DFT results

Task: estimate the PET-OMat-S (machine-learned potential) result for B2PSb (space group R3m).
Answer: average volume per atom 15.0 A^3/atom

Task: estimate the GGA-PBE result for GeHfSb4Sn2 (space group Cm).
Answer: average volume per atom 36.8 A^3/atom

Q: What does PET-OMAD-S+D3(BJ) (machine-learned potential) give for Ga3InSe4 (space group P3m1) (uniaxial strain ε = +2.4% along [11-20])?
A: The average volume per atom is 24.1 A^3/atom.

Task: estimate the GGA-PBE result for As2BiCd3P (space group P-6m2).
Answer: average volume per atom 31.4 A^3/atom

Q: What does MACE-MPA-0 (machine-learned potential) give for calcite-type CO3Zn ((0001) in-plane biaxial strain of +0.75%)?
A: The average volume per atom is 10.0 A^3/atom.
Measurements on unstrained CO3Zn (R-3c) find a volume of 9.39 Å³/atom (diffraction).

Task: estimate the SevenNet-l3i5 (machine-learned potential) result for CaO6PbSn2 (space group Amm2).
Answer: average volume per atom 13.7 A^3/atom

Task: estimate the GGA-PBEsol result for cubic perovskite BaCrO3 (space group Pm-3m) (remark: not the ground state).
Answer: average volume per atom 11.7 A^3/atom

Q: What does GGA-PBEsol give for Al2Ga2GeO8 (space group C2/m) (pressurized to 1.5 GPa)?
A: The average volume per atom is 10.2 A^3/atom.

Task: estimate the rSCAN result for N3Ta2Ti (space group I4/mmm).
Answer: average volume per atom 10.3 A^3/atom

Task: estimate the MACE-MPA-0 (machine-learned potential) result for half-Heusler PtSbSc.
Answer: average volume per atom 21.6 A^3/atom

Q: What does SCAN give for Al2LuO6Y (space group P-3m1) (uniaxial strain ε = +1.2% along [0001])?
A: The average volume per atom is 11.5 A^3/atom.

Q: What does MACE-MPA-0 (machine-learned potential) give for Ge5Si11 (space group Pm)?
A: The average volume per atom is 21.2 A^3/atom.

Task: estimate the MACE-MPA-0 (machine-learned potential) result for MoP (space group P6_3/mmc).
Answer: average volume per atom 14.4 A^3/atom
Experimentally, MoP (P-6m2) has a volume of 14.35 Å³/atom (diffraction).

Task: estimate the r²SCAN result for BiCaFZn (space group P4/nmm).
Answer: average volume per atom 20.8 A^3/atom

Q: What does EAM (force field) give for Ag2TaW (space group Imm2) (pressurized to 3 GPa)?
A: The average volume per atom is 17.1 A^3/atom.

Q: What does PW91 give for cubic O3PbZr (space group Pm-3m)?
A: The average volume per atom is 14.5 A^3/atom.
When O3PbZr (Pbam) is measured, the volume is 14.25 Å³/atom (300 K, diffraction).

Task: estimate the MACE-MPA-0 (machine-learned potential) result for AlGaSb2 (space group P3m1) ((11-20) in-plane biaxial strain of +1%).
Answer: average volume per atom 30.2 A^3/atom

Q: What does GGA-PBE give for AlAuCl6Cs2 (space group Pmn2_1) (pressurized to 4 GPa)?
A: The average volume per atom is 25.7 A^3/atom.

Task: estimate the MACE-MPA-0 (machine-learned potential) result for CoHf4Ir3Sb4 (space group P-43m) (uniaxial strain ε = +3% along [111]).
Answer: average volume per atom 20.7 A^3/atom

Task: estimate the CHGNet 0.3.0 (machine-learned potential) result for NbWSi4 (space group C2/m) (-3% biaxial strain in the (001) plane).
Answer: average volume per atom 14.2 A^3/atom

Task: estimate the PET-OMAD-S (machine-learned potential) result for SSeZn2 (space group P-4m2).
Answer: average volume per atom 20.7 A^3/atom

Task: estimate the r²SCAN result for Ba4NbS8Sb (space group C2/m).
Answer: average volume per atom 27.9 A^3/atom

Task: estimate the rigid-ion Morse (force field) result for O6Sr2TiZr (space group I4/m).
Answer: average volume per atom 13.1 A^3/atom

Q: What does GGA-PBEsol give for Cs4Si3S3 (space group Fmm2)?
A: The average volume per atom is 34.3 A^3/atom.